Computed values

LAK predicts that hexagonal ordered Hf0.5Zr0.5N [P-6m2, hexagonal] (+1% uniaxial strain along [1-100]) has a V/N of 12.2 Å^3/atom.

LDA predicts that AgCuSe [Cmcm] (at 15 GPa) has a V/N of 14.1 Å^3/atom. Measurements on AgCuSe (Pmmn) at ambient pressure find a volume of 17.57 Å³/atom (diffraction).

RPBE gives hcp magnesium [P63/mmc, hexagonal] (at 1 GPa) a V/N of 23.0 Å^3/atom. Measurements on Mg (P63/mmc) at ambient pressure find a volume of 23.79 Å³/atom (diffraction).

MEAM (force field) predicts that hcp rhodium [P63/mmc, hexagonal] (+1% uniaxial strain along [0001]) has a V/N of 13.8 Å^3/atom. In experiments on unstrained Rh (Fm-3m), the volume is 13.75 Å³/atom (diffraction).

PET-OMat-S (machine-learned potential) gives hexagonal Hf2S (dihafnium sulfide) [P63/mmc, hexagonal] a V/N of 19.5 Å^3/atom.

PBE gives orthorhombic NbPb2AlO6 [Pmm2, orthorhombic] a V/N of 12.7 Å^3/atom.

r2SCAN predicts that rhombohedral ordered Mg0.8Cd0.2Se [R3m, rhombohedral] has a V/N of 26.7 Å^3/atom.

LDA predicts that tetragonal TiSnPb2O6 [P4mm, tetragonal] (started as P4mm) has a V/N of 12.7 Å^3/atom.

PBE predicts that CdHgZnS3 [P3m1] (+1% biaxial strain in the (0001) plane) has a V/N of 24.6 Å^3/atom.

PBE gives rhombohedral In (indium) [R-3m, rhombohedral] a V/N of 27.6 Å^3/atom. Experimentally, In (I4/mmm) has a volume of 26.02 Å³/atom (diffraction).

LDA gives trigonal MoHfN [P3m1, trigonal] a V/N of 13.2 Å^3/atom.

PBE gives LaLuAl2O6 [R32] (+1.2% biaxial strain in the (0001) plane) a V/N of 10.9 Å^3/atom.